First-principles data

Compound, Symmetry, System, Functional, Remark, Result, lab value
PtAuAg2, P-6m2, -, PBEsol, -, resistivity ρ at 300 K 3.3 μΩ·cm, -
monoclinic AlLa₂SbTe₆, #8, -, r²SCAN+D3(BJ), -, electron band mass 0.28 m0, -
rhombohedral TaNaO₃, #148, -, HSE06, doubtful: it includes the strain energy of another functional's geometry, enthalpy of formation -2.75 eV/atom, "TaNaO3 (orthorhombic perovskite, Pnma): formation enthalpy -1378 kJ/mol, or -2.856 eV/atom (powder, 298 K, oxide melt solution calorimetry with thermochemical cycle)"
tetragonal NbCs₂RbO₄, #121, -, PBEsol, -, crystallographic density D_x 4.090 g/cm3; mean nearest-neighbour distance 2.237 Å; a 5.905 Å; lattice parameter c 11.84 Å; average of the 4 shortest interatomic distances from the Cs site 2.872 Å, -
rhombohedral Pd, #166, -, MEAM (force field), -, structural energy difference ΔE relative to the fcc phase 13.44 meV/atom, -
hexagonal VS₂, #194, lattice fixed to that of NbS₂, LDA (VWN), -, magnetic moment 0.20 μB/atom, -
cubic FeMn₃Co₄, #229, -, PBEsol, -, cell volume per atom 11.1 Å³/atom, -
orthorhombic TaTlCsSI₅, #44, -, HSE06, doubtful: the cell and its end members may not have kept one structure, mixing energy relative to Cs₂TaSI₅ and Tl₂TaSI₅ in the I4mm structure 0.025 meV/atom, -
tetragonal Al₂Ru₃Mo, #123, -, r2SCAN, -, cell volume per atom 13.8 Å³/atom, -
VWSe2Te2, P3m1, on the lattice of TaWSe2Te2, rVV10, -, frequency of the lowest Γ-point optical mode (negative values denote imaginary frequencies) 17.73 cm-1, -
monoclinic PbSrO₃, #12, -, EV93, -, mean high-frequency relative permittivity 4.675; orientationally averaged refractive index in the long-wavelength limit 2.162, -
TiAu2Sn, P4/mmm, -, LAK, -, computed band gap 0.00 eV, -
cubic Zn₂TiHf, #225, -, r2SCAN, -, frequency of the lowest Γ-point optical mode (negative values denote imaginary frequencies) 171.0 cm-1; λ 0.091; electronic MFP λ_e (T = 300 K) 17.49 nm, -
cubic InCuZr₆, #200, -, PBEsol, -, resistivity ρ at 300 K 48.7 μΩ·cm, -
rhombohedral PbCdS₂, #160, -, PBEsol, -, frequency of the lowest Γ-point optical mode (negative values denote imaginary frequencies) -25.05 cm-1, -
tetragonal PdCa₂H₄, #139, -, HSE06, without LO-TO splitting, top zone-centre optical mode 1814 cm-1, -
tetragonal Y₈Si₅C, #82, "(001) biaxial strain, ε = +1.2%", r2SCAN, -, strain perpendicular to the (001) plane -0.459 %, -
hexagonal ScHfB₄, #191, -, PBEsol, doubtful: two programs disagree under PBEsol, phonon-limited resistivity along the c axis at 300 K 7.588 μΩ·cm, -
monoclinic Zr₃MgSr₂N₆, #12, -, mTASK, doubtful, electron band mass 0.36 m0, -
rhombohedral Al₂PtSr, #166, -, BEEF-vdW, -, computed band gap 0.00 eV, -
trigonal GaBAsSb, #156, -, r²SCAN+D4, -, cell volume per atom 20.5 Å³/atom, -
hexagonal Fr₃TeSe, #174, -, r2SCAN, -, harmonic mean of the directional hole effective masses 1.237 m0, -
rhombohedral AlZr₂C, #160, -, r2SCAN, -, computed band gap 0.00 eV, -
rhombohedral Cu₃Co, #166, lattice fixed to that of CoPt₃, EAM (force field), -, frequency of the lowest Γ-point optical mode (negative values denote imaginary frequencies) 25.62 cm-1, -